Computed values

compound & space group & case & theory & remark & result & experimental value \\
\hline
aluminium antimonide (AlSb) & - & - & PBEsol & - & directionally averaged lattice thermal conductivity κ$_L$ at 300 K 41.45 W m⁻¹ K⁻¹; mean κ$_{lat}$ of the monoisotopic crystal at T = 300 K 42.38 W m⁻¹ K⁻¹ & thermal conductivity 56 W/(m K) (300 K) \\
Mg$_5$ZnO$_6$ (magnesium zinc oxide) & P-4m2 & at a pressure of 1.5 GPa & PET-OMAD-S (machine-learned potential) & - & directionally averaged lattice thermal conductivity κ$_L$ at 300 K 24.94 W m⁻¹ K⁻¹; κ$_L$ perpendicular to c at 300 K 23.21 W m⁻¹ K⁻¹; lattice thermal conductivity in the c direction at 300 K 28.40 W m⁻¹ K⁻¹; mean κ$_{lat}$ of the monoisotopic crystal at T = 300 K 26.38 W m⁻¹ K⁻¹ & - \\
BeZnTe2 & R3m & +3% biaxial strain in the (0001) plane & r²SCAN & - & directionally averaged lattice thermal conductivity κ$_L$ at 300 K 16.16 W m⁻¹ K⁻¹; κ$_L$ perpendicular to c at 300 K 16.28 W m⁻¹ K⁻¹; lattice thermal conductivity in the c direction at 300 K 15.94 W m⁻¹ K⁻¹; mean κ$_{lat}$ of the monoisotopic crystal at T = 300 K 17.09 W m⁻¹ K⁻¹ & - \\
BaZrN$_2$ (barium zirconium nitride) & P4/nmm & - & PET-OMat-S (machine-learned potential) & - & directionally averaged lattice thermal conductivity κ$_L$ at 300 K 3.222 W m⁻¹ K⁻¹; κ$_L$ perpendicular to c at 300 K 3.812 W m⁻¹ K⁻¹; lattice thermal conductivity in the c direction at 300 K 2.041 W m⁻¹ K⁻¹; mean κ$_{lat}$ of the monoisotopic crystal at T = 300 K 3.234 W m⁻¹ K⁻¹ & - \\
B3 magnesium selenide & - & - & PET-OMat-S (machine-learned potential) & - & directionally averaged lattice thermal conductivity κ$_L$ at 300 K 20.67 W m⁻¹ K⁻¹; mean κ$_{lat}$ of the monoisotopic crystal at T = 300 K 22.19 W m⁻¹ K⁻¹ & - \\
LiBSiS$_4$ & I-4 & - & r²SCAN & - & directionally averaged lattice thermal conductivity κ$_L$ at 300 K 11.68 W m⁻¹ K⁻¹; κ$_L$ perpendicular to c at 300 K 10.78 W m⁻¹ K⁻¹; lattice thermal conductivity in the c direction at 300 K 13.46 W m⁻¹ K⁻¹; mean κ$_{lat}$ of the monoisotopic crystal at T = 300 K 11.82 W m⁻¹ K⁻¹ & - \\
B3 calcium monoselenide & - & - & PBEsol & - & directionally averaged lattice thermal conductivity κ$_L$ at 300 K 5.381 W m⁻¹ K⁻¹; mean κ$_{lat}$ of the monoisotopic crystal at T = 300 K 5.492 W m⁻¹ K⁻¹ & - \\
MgZnO2 & R3m & -3% uniaxial strain along [11-20] & r²SCAN & - & directionally averaged lattice thermal conductivity κ$_L$ at 300 K 43.71 W m⁻¹ K⁻¹; κ$_L$ perpendicular to c at 300 K 49.47 W m⁻¹ K⁻¹; lattice thermal conductivity in the c direction at 300 K 32.20 W m⁻¹ K⁻¹; mean κ$_{lat}$ of the monoisotopic crystal at T = 300 K 47.71 W m⁻¹ K⁻¹ & - \\
CuAu-ordered Ga$_{0.5}$Al$_{0.5}$N & - & - & PBEsol & doubtful: two programs disagree under PBEsol & directionally averaged lattice thermal conductivity κ$_L$ at 300 K 132.7 W m⁻¹ K⁻¹; lattice thermal conductivity in the c direction at 300 K 106.7 W m⁻¹ K⁻¹ & - \\
2H-copper(I) gallium oxide & P6$_3$/mmc & - & PET-MAD-S 1.6 (machine-learned potential) & - & directionally averaged lattice thermal conductivity κ$_L$ at 300 K 23.75 W m⁻¹ K⁻¹; κ$_L$ perpendicular to c at 300 K 19.99 W m⁻¹ K⁻¹; lattice thermal conductivity in the c direction at 300 K 31.25 W m⁻¹ K⁻¹; mean κ$_{lat}$ of the monoisotopic crystal at T = 300 K 24.16 W m⁻¹ K⁻¹ & - \\
CdZn$_2$Se$_3$ (cadmium zinc selenide) & P31m & - & PET-OMat-S (machine-learned potential) & - & directionally averaged lattice thermal conductivity κ$_L$ at 300 K 5.189 W m⁻¹ K⁻¹; κ$_L$ perpendicular to c at 300 K 5.150 W m⁻¹ K⁻¹; lattice thermal conductivity in the c direction at 300 K 5.269 W m⁻¹ K⁻¹; mean κ$_{lat}$ of the monoisotopic crystal at T = 300 K 5.295 W m⁻¹ K⁻¹ & - \\
Mg$_2$ZnO$_3$ (magnesium zinc oxide) & P-3m1 & - & PBEsol & doubtful & directionally averaged lattice thermal conductivity κ$_L$ at 300 K 11.54 W m⁻¹ K⁻¹; lattice thermal conductivity in the c direction at 300 K 8.432 W m⁻¹ K⁻¹ & - \\
magnesium carbodiimide (MgCN$_2$) & R-3m & - & PET-MAD-S 1.6 (machine-learned potential) & - & directionally averaged lattice thermal conductivity κ$_L$ at 300 K 24.95 W m⁻¹ K⁻¹; κ$_L$ perpendicular to c at 300 K 23.17 W m⁻¹ K⁻¹; lattice thermal conductivity in the c direction at 300 K 28.51 W m⁻¹ K⁻¹; mean κ$_{lat}$ of the monoisotopic crystal at T = 300 K 25.92 W m⁻¹ K⁻¹ & - \\
SrBrCl & P4/nmm & 1/1 superlattice & PBEsol & - & directionally averaged lattice thermal conductivity κ$_L$ at 300 K 1.575 W m⁻¹ K⁻¹; κ$_L$ perpendicular to c at 300 K 1.647 W m⁻¹ K⁻¹; lattice thermal conductivity in the c direction at 300 K 1.430 W m⁻¹ K⁻¹; mean κ$_{lat}$ of the monoisotopic crystal at T = 300 K 1.579 W m⁻¹ K⁻¹ & - \\
hexagonal LiO & P63/mmc & +0.8% biaxial strain in the (10-10) plane & r²SCAN & - & directionally averaged lattice thermal conductivity κ$_L$ at 300 K 6.739 W m⁻¹ K⁻¹; κ$_L$ perpendicular to c at 300 K 7.279 W m⁻¹ K⁻¹; lattice thermal conductivity in the c direction at 300 K 5.659 W m⁻¹ K⁻¹; mean κ$_{lat}$ of the monoisotopic crystal at T = 300 K 6.809 W m⁻¹ K⁻¹ & - \\
Cu2ZnPbSe4 & I-42m & - & PET-MAD-S 1.6 (machine-learned potential) & metallic, and in good metals electrons carry most of the heat; the lattice part leaves out scattering by electrons, so may be too high & directionally averaged lattice thermal conductivity κ$_L$ at 300 K 4.446 W m⁻¹ K⁻¹; κ$_L$ perpendicular to c at 300 K 4.664 W m⁻¹ K⁻¹; lattice thermal conductivity in the c direction at 300 K 4.010 W m⁻¹ K⁻¹; mean κ$_{lat}$ of the monoisotopic crystal at T = 300 K 4.475 W m⁻¹ K⁻¹ & - \\
Li$_2$SrGeS$_4$ & I-42m & - & PET-OMat-S (machine-learned potential) & - & directionally averaged lattice thermal conductivity κ$_L$ at 300 K 2.459 W m⁻¹ K⁻¹; κ$_L$ perpendicular to c at 300 K 2.714 W m⁻¹ K⁻¹; lattice thermal conductivity in the c direction at 300 K 1.948 W m⁻¹ K⁻¹; mean κ$_{lat}$ of the monoisotopic crystal at T = 300 K 2.487 W m⁻¹ K⁻¹ & - \\
MgZn$_2$O$_3$ (magnesium zinc oxide) & I4/mmm & at a pressure of 4.5 GPa & r²SCAN & - & directionally averaged lattice thermal conductivity κ$_L$ at 300 K 18.66 W m⁻¹ K⁻¹; κ$_L$ perpendicular to c at 300 K 20.40 W m⁻¹ K⁻¹; mean κ$_{lat}$ of the monoisotopic crystal at T = 300 K 19.02 W m⁻¹ K⁻¹ & - \\
InAl$_2$P$_3$ (indium aluminum phosphide) & P3m1 & at a pressure of 2 GPa & PET-OMAD-S (machine-learned potential) & - & directionally averaged lattice thermal conductivity κ$_L$ at 300 K 28.65 W m⁻¹ K⁻¹; κ$_L$ perpendicular to c at 300 K 34.18 W m⁻¹ K⁻¹; lattice thermal conductivity in the c direction at 300 K 17.59 W m⁻¹ K⁻¹; mean κ$_{lat}$ of the monoisotopic crystal at T = 300 K 28.70 W m⁻¹ K⁻¹ & - \\
HfSnS4 & P-3m1 & 1 + 1 superlattice & r2SCAN+D3(BJ) & doubtful & directionally averaged lattice thermal conductivity κ$_L$ at 300 K 11.58 W m⁻¹ K⁻¹; mean κ$_{lat}$ of the monoisotopic crystal at T = 300 K 11.77 W m⁻¹ K⁻¹ & - \\
α-mercury(II) sulfide & - & - & PET-OMat-S+D3(BJ) (machine-learned potential) & doubtful & directionally averaged lattice thermal conductivity κ$_L$ at 300 K 1.015 W m⁻¹ K⁻¹; κ$_L$ perpendicular to c at 300 K 0.890 W m⁻¹ K⁻¹; lattice thermal conductivity in the c direction at 300 K 1.265 W m⁻¹ K⁻¹; mean κ$_{lat}$ of the monoisotopic crystal at T = 300 K 1.018 W m⁻¹ K⁻¹ & - \\
Ga$_6$As$_5$Sb & P-4m2 & - & PET-OMat-S (machine-learned potential) & - & directionally averaged lattice thermal conductivity κ$_L$ at 300 K 17.62 W m⁻¹ K⁻¹; κ$_L$ perpendicular to c at 300 K 19.53 W m⁻¹ K⁻¹; lattice thermal conductivity in the c direction at 300 K 13.80 W m⁻¹ K⁻¹; mean κ$_{lat}$ of the monoisotopic crystal at T = 300 K 17.90 W m⁻¹ K⁻¹ & - \\
ScAl4N5 & I-4m2 & -1.5% uniaxial strain along [100] & PET-MAD-S 1.6+D3(BJ) (machine-learned potential) & - & directionally averaged lattice thermal conductivity κ$_L$ at 300 K 110.0 W m⁻¹ K⁻¹; κ$_L$ perpendicular to c at 300 K 141.4 W m⁻¹ K⁻¹; mean κ$_{lat}$ of the monoisotopic crystal at T = 300 K 110.1 W m⁻¹ K⁻¹ & - \\
Al$_3$PSb$_2$ & P3m1 & uniaxial [0001] strain of +0.8% & PET-OMAD-S (machine-learned potential) & - & directionally averaged lattice thermal conductivity κ$_L$ at 300 K 18.52 W m⁻¹ K⁻¹; κ$_L$ perpendicular to c at 300 K 20.46 W m⁻¹ K⁻¹; lattice thermal conductivity in the c direction at 300 K 14.65 W m⁻¹ K⁻¹; mean κ$_{lat}$ of the monoisotopic crystal at T = 300 K 18.75 W m⁻¹ K⁻¹ & - \\